| Crystal | Symmetry | System | measured | Method | Result |
|---|---|---|---|---|---|
| FeRh4 | I4/m, tetragonal | - | - | r2SCAN | magnetization M 0.00 μ_B/atom |
| Lu2Si2O7 | P4_32_12, tetragonal | - | Lu2Si2O7 (C2/m): optical gap = 7.15 eV (10 K, exciton peak in synchrotron VUV luminescence excitation) | HSE06 | calculated smallest valence-to-conduction band separation at the same k-point 7.14 eV |
| MgIrO4 | P2/c, monoclinic | (0 1 0) facet | - | r2SCAN | surface energy γ 0.92 J/m2 |
| Zr27Ti9CN35 | Cm | no spin | - | r2SCAN | volume per atom 11.5 A^3/atom |